Simulation summary

KMnSb (P4/nmm)
functional: LDA
total magnetic moment per atom: 0.00 μ_B/atom

TiV₂NbO₈ (Cmmm)
functional: r2SCAN
remark: doubtful: differences from other cells or methods may come from unequal k-meshes, smearings or other settings
maximum spin magnetic moment on a single atom: 1.142 Bohr magnetons

InAl₂Sb₃ (P1), uniaxial ε_[001] = +4.5%, ε_⊥ = 0
functional: r2SCAN
electron effective mass m*: 0.06 mₑ

MgPb₂S₂Se (Imm2), -3% (001) biaxial strain
functional: PET-OMat-S (machine-learned potential)
strain energy: 14.21 meV/atom
mean in-plane stress (negative in compression): -3.126 GPa

Li₂CuP (Cmcm)
functional: PBEsol
formation energy per atom: -0.53 eV atom⁻¹

BeCd2HgTe4 (Pm)
functional: revPBE
remark: doubtful: the cell isn't fully relaxed
formation energy per atom: -0.31 eV atom⁻¹

SrPbTi2O6 (Pmm2)
functional: PBE
mean atomic volume: 13.9 Å3/atom

Ag3Bi3AuSb (Pmm2)
functional: PET-OMAD-S (machine-learned potential)
remark: without LO-TO splitting
highest Γ-point phonon frequency: 131 cm^-1

orthorhombic ZnGeN₂, +2.4% (001) biaxial strain
functional: PBE
maximum first-shell bond length around zinc: 2.120 Å
out-of-plane strain normal to (001): -1.083 %

LiLaW₂O₈ (I-4), -3% (001) biaxial strain
functional: PBEsol
strain energy: 13.56 meV/atom
mean in-plane stress (negative in compression): -5.510 GPa

AlB₇N₈ (Cm), at 1 gigapascals
functional: GFN1-xTB (tight binding)
remark: doubtful: it relaxed to a cell whose proportions differ from the given one's by over 8%
electron effective mass m*: 1.20 mₑ

rock-salt BaO (Fm-3m)
functional: PBEsol
reciprocal of the direction-averaged inverse hole effective mass: 0.961 mₑ

ZrTaNbN3 (C2)
functional: PBE
mean atomic volume: 11.2 Å3/atom

MgSiO₃ (R32)
functional: PBE
mean atomic volume: 8.9 Å3/atom
observed: MgSiO3 (Pbca): volume = 10.41 Å³/atom (diffraction)

In₂AlAs₃ (I-4m2), under biaxial strain of -3.6% in the (110) plane, other dimensions fixed
functional: r2SCAN
lowest zone-centre optic mode frequency (negative when imaginary): 46.51 cm^-1

K2NiF4-type Sr₂ZrO₄, uniaxial [001] strain of -2.4%
functional: PET-OMAD-S (machine-learned potential)
mean atomic volume: 15.0 Å3/atom

CaSnBi₂ (P4/mmm)
functional: PBEsol+D3(BJ)
electronic density of states near the Fermi level (within about 0.2 eV): 0.554 states/eV per atom

Bi₃SbTe₆, 2D slab
functional: PBEsol
electron effective mass m*: 0.09 mₑ

WZrSeTe₃ (P3m1), uniaxial [1-100] strain of -2.25%
functional: rev-vdW-DF2
computed electronic band gap: 0.00 eV

ZnSnPSb (Pmm2)
functional: PBEsol
formation energy per atom: -0.04 eV atom⁻¹

NiFe (R-3m)
functional: r2SCAN
remark: doubtful: it includes the strain energy of another functional's geometry
formation energy per atom: 0.00 eV atom⁻¹

SnSe₂, 2D slab
functional: PBE
EA: 5.13 eV

ordered CdSe₀.₅Te₀.₅ (P-4m2)
functional: MACE-MPA-0 (machine-learned potential)
bulk modulus K: 36 GPa

Sr2CdFeO4 (I4/mmm)
functional: PBEsol
maximum spin magnetic moment on a single atom: 2.571 Bohr magnetons